Simulation summary

Formula  Space group  System  Method  Remark  Result  observed
MoO<sub>3</sub>  P6<sub>3</sub>cm  -  DFT (r2SCAN)  no self-trapped carrier was found  self-trapping energy of the electron polaron 0.00 eV  -
SmCeN<sub>2</sub>  R-3m  -  DFT (r2SCAN)  -  volume per atom 16 Å³ per atom  -
Ba7Ir2O13  P1  -  DFT (r2SCAN)  -  maximum on-site magnetic moment 1.13 Bohr magnetons; magnetization 0.00 T; energy gain of the FM state over the most stable alternative spin configuration -17 meV per magnetic atom  -
Zn4Ti3Ge3O16  R32  (10-11) surface  DFT (r2SCAN)  may be polar  γ<sub>surf</sub> 1.7 J/m²  -
InPSe2S2  P21, monoclinic  -  HSE06+D3  -  volume per atom 25 Å³ per atom  -
Ti<sub>3</sub>Sc<sub>3</sub>La<sub>5</sub>O<sub>18</sub>  P-1  (0 0 1) facet  DFT (r2SCAN)  -  γ<sub>surf</sub> 1.3 J/m²  -
W<sub>3</sub>TiLiSi<sub>8</sub>N<sub>16</sub>  P6<sub>3</sub>/mmc  -  DFT (r2SCAN)  -  formation energy -1.1 eV/atom  -
CdMg<sub>2</sub>O<sub>3</sub>  C2/m  -  hybrid DFT (HSE06)  -  calculated bandgap 3.6 eV  -
TcYSi<sub>2</sub>  Cmcm  -  DFT (r2SCAN)  -  volume per atom 18 Å³ per atom  -
In<sub>2</sub>Si<sub>2</sub>O<sub>7</sub>  C2/m  -  r²SCAN+rVV10  -  volume per atom 12 Å³ per atom  volume 11.89 Å³/atom (300 K, diffraction)
CdZn2Be2S5  P21  P on S's site  r²SCAN+rVV10, against HSE06's band edges  -  acceptor CTL w.r.t. VBM 1.19 eV; depth of the deepest CTL from the closest band edge 1.19 eV; acceptor-related photoluminescence band maximum ħω_max 2.47 eV; classical capture barrier height in the configuration coordinate diagram 4.79 eV  -
Bi<sub>2</sub>TeO<sub>6</sub>  P321  -  hybrid DFT (HSE06)  -  calculated direct band gap 3.43 eV; calculated energy gap including spin-orbit interaction 2.81 eV  -
GaCo<sub>3</sub>Ta<sub>3</sub>SiAs  P2<sub>1</sub>2<sub>1</sub>2<sub>1</sub>  -  DFT (r2SCAN)  -  net magnetic moment μ 0.0 Bohr magnetons per atom  -
Ti2W2AlC3  R-3m  -  DFT (r2SCAN)  -  volume per atom 12 Å³ per atom  -
RbGaO2  I-42d  -  an optimally tuned hybrid with spin-orbit coupling  -  calculated bandgap 6.0 eV  -
SnIn<sub>2</sub>Cu<sub>3</sub>  P6/mmm  -  DFT (r2SCAN)  -  net magnetic moment μ 0.0 Bohr magnetons per atom  -
cubic perovskite SnCsF<sub>3</sub>  -  -  DFT (r2SCAN)  -  volume per atom 21 Å³ per atom  SnCsF3 (P21/c): volume 22.72 Å³/atom (296 K, diffraction)
Ga<sub>2</sub>Zr<sub>3</sub>N<sub>2</sub>  R-3m  -  DFT (r2SCAN)  -  mass per unit volume 6.80 g/cm³; energy relative to competing phases 219 meV atom⁻¹; cohesion energy 5.79 eV/atom; DOS at the Fermi level 0.70 per eV per atom  -
MnCuS<sub>2</sub>  Cm  -  DFT (r2SCAN)  -  volume per atom 17 Å³ per atom  -
Nb<sub>3</sub>Cu<sub>2</sub>O<sub>10</sub>  Pbcn  -  DFT (r2SCAN)  -  formation energy -2.2 eV/atom  -
NiFeB  Fmmm  -  DFT (r2SCAN)  -  maximum on-site magnetic moment 2.33 Bohr magnetons; magnetization 1.10 T; spin polarization ratio at the Fermi energy (absolute value) 50 %; energy gain of the FM state over the most stable alternative spin configuration 56 meV per magnetic atom  -
LiC32O4N2H33  P1  -  r²SCAN+D4  -  bulk modulus B<sub>0</sub> 13 GPa  -
ZnCu<sub>3</sub>Pt<sub>5</sub>  P-3m1  -  DFT (r2SCAN)  -  net magnetic moment μ 0.0 Bohr magnetons per atom  -
K5LiIn2NHS5  P-1  -  r²SCAN+rVV10  -  mass per unit volume 2.70 g/cm³; energy relative to competing phases 65 meV atom⁻¹; cohesion energy 3.33 eV/atom  -
Sn<sub>5</sub>InPt<sub>3</sub>  C2/m  interstitial H  DFT (r2SCAN)  -  H binding energy (one added atom) -1.04 eV; volume change on inserting one H atom 8.8 Å3; M<sub>tot</sub>(host cell + one H atom) − M<sub>tot</sub>(host cell) 0.00 Bohr magnetons  -
Sr10Ca2Ga4Al10O32Te  I-4  (211) surface  DFT (r2SCAN)  -  γ<sub>surf</sub> 1.1 J/m²  -
Al<sub>3</sub>FeTa<sub>2</sub>  P6<sub>3</sub>/mmc  -  DFT (r2SCAN)  -  net magnetic moment μ 0.0 Bohr magnetons per atom  -
orthorhombic Ni<sub>2</sub>BaP<sub>4</sub>  -  (1 2 1) facet, treated as non-magnetic  DFT (r2SCAN)  -  WF 3.9 eV  -
V<sub>3</sub>Ba<sub>2</sub>O<sub>8</sub>  Pba2  -  r²SCAN+U  -  bulk modulus B<sub>0</sub> 63 GPa  -
HfZnSi  Pnma  (102) surface  DFT (r2SCAN)  -  WF 4.5 eV  -
LaCs<sub>2</sub>Sb<sub>4</sub>O<sub>12</sub>F  R-3  -  r²SCAN+rVV10  -  modulus of rigidity (G) 25 GPa; E 63 GPa  -
W<sub>22</sub>V<sub>3</sub>Al<sub>15</sub>O<sub>96</sub>  P1  -  DFT (r2SCAN)  -  formation energy -2.6 eV/atom  -